DFT results

Ge2As2O5 (space group P-3m1); rev-vdW-DF2; volume 13.2 Å^3/atom
ilmenite-type MnGeO3, -1.2% axial strain in the [0001] direction; GGA-PBEsol; volume 10.3 Å^3/atom; vs experimental value: unstrained MnGeO3 (Pbca): volume = 12.20 Å³/atom (diffraction)
Au4PbGeP4 (space group Amm2); PET-OMat-S (machine-learned potential); volume 20.9 Å^3/atom
wurtzite MgSe (space group P63mc); GGA-PBEsol; volume 26.1 Å^3/atom
strontium iron oxide (SrFeO2) (space group P4/mmm), under biaxial strain of +0.8% in the (001) plane; PET-OMat-S (machine-learned potential); volume 14.5 Å^3/atom; vs experimental value: unstrained SrFeO2 (P4/mmm): volume = 13.84 Å³/atom (diffraction)
MgZnO2 (space group P4/mmm), -0.8% uniaxial strain along [110]; PET-OMAD-S+D3(BJ) (machine-learned potential); volume 9.3 Å^3/atom
intermetallic Gd5Ga6Al9 (space group R-3m); PBE+U; volume 19.8 Å^3/atom
intermetallic Cu9In2Sn (space group P-3m1); r²SCAN; volume 13.9 Å^3/atom
wurtzite MgO (space group P63mc), external pressure of 6 GPa; GGA-PBEsol; volume 10.6 Å^3/atom; vs experimental value: MgO (Fm-3m) at ambient pressure: volume = 9.35 Å³/atom (300 K, diffraction)
NbB2 (space group P6/mmm), at 16 GPa; r²SCAN; volume 8.8 Å^3/atom
vanadium niobium oxide (VNbO4) (space group Cmmm); GGA-PBE; volume 11.2 Å^3/atom
cobalt nickel silicide (CoNiSi4) (space group P4/mmm), under biaxial strain of -2.4% in the (001) plane; MACE-MPA-0 (machine-learned potential); volume 12.9 Å^3/atom
intermetallic AuHg (space group P63/mmc); PET-OMAD-S (machine-learned potential); volume 22.1 Å^3/atom
lanthanum scandium aluminum oxide (LaScAl2O6) (space group P-3m1); GGA-PBE; volume 12.1 Å^3/atom
Mg2SSe (space group P3m1); PBE+D3(BJ); volume 24.5 Å^3/atom
lanthanum rhodium oxide (LaRhO3) (space group R-3c); r²SCAN; volume 12.4 Å^3/atom; vs experimental value: LaRhO3 (Pnma): volume = 12.43 Å³/atom (294 K, diffraction)
NbMo2TaS8 (space group P-6m2); PBE+D3(BJ); volume 18.0 Å^3/atom
Pb3SSeTe (space group I4mm); RPBE; volume 33.1 Å^3/atom
tantalum niobium nitride (TaNbN2) (space group Imm2); GGA-PBE; volume 10.9 Å^3/atom
TiSe2O6 (space group P21/c); GGA-PBEsol; volume 14.1 Å^3/atom; vs experimental value: volume = 13.75 Å³/atom (diffraction)
lead zirconium titanium oxide (Pb3ZrTi2O9) (space group P4mm), -1% axial strain in the [001] direction; LDA; volume 12.7 Å^3/atom
intermetallic Ag2HgBi (space group F-43m); PET-MAD-S 1.6 (machine-learned potential); volume 22.7 Å^3/atom
barium strontium zirconium oxide (BaSrZr2O6) (space group Amm2), under biaxial strain of -1% in the (001) plane; GGA-PBEsol; volume 14.3 Å^3/atom
SiZrO4 (space group P-4m2), external pressure of 3 GPa; rigid-ion Morse (force field); volume 10.4 Å^3/atom; vs experimental value: SiZrO4 (I41/amd) at ambient pressure: volume = 10.94 Å³/atom (diffraction)
CaGeF4 (space group P4/nmm); PBE+D3(BJ); volume 13.8 Å^3/atom
zirconium tungsten oxide (ZrWO5) (space group I4mm), external pressure of 10 GPa; GGA-PBEsol; volume 17.3 Å^3/atom
rutile GeO2 (space group P42/mnm), +1.5% biaxial strain in the (001) plane; r²SCAN; volume 9.6 Å^3/atom; vs experimental value: unstrained GeO2 (P42/mnm): volume = 9.23 Å³/atom (diffraction)
lithium bismuth niobium oxide (Li2BiNbO6) (space group R-3), external pressure of 6 GPa; PET-OMat-S (machine-learned potential); volume 11.2 Å^3/atom
Ga2Al3P2As3 (space group Imm2); GFN1-xTB (tight binding); volume 22.2 Å^3/atom
dhcp Cu, +1% axial strain in the [11-20] direction; EAM (force field); volume 12.1 Å^3/atom; vs experimental value: unstrained Cu (Fm-3m): volume = 11.58 Å³/atom (diffraction)
cubic K3Bi, +2% axial strain in the [110] direction; rev-vdW-DF2; volume 41.0 Å^3/atom; vs experimental value: unstrained K3Bi (P63/mmc): volume = 45.17 Å³/atom (diffraction)
indium aluminum nitride (InAl3N4) (space group P3m1), under biaxial strain of -2% in the (0001) plane; GGA-PBEsol; volume 11.3 Å^3/atom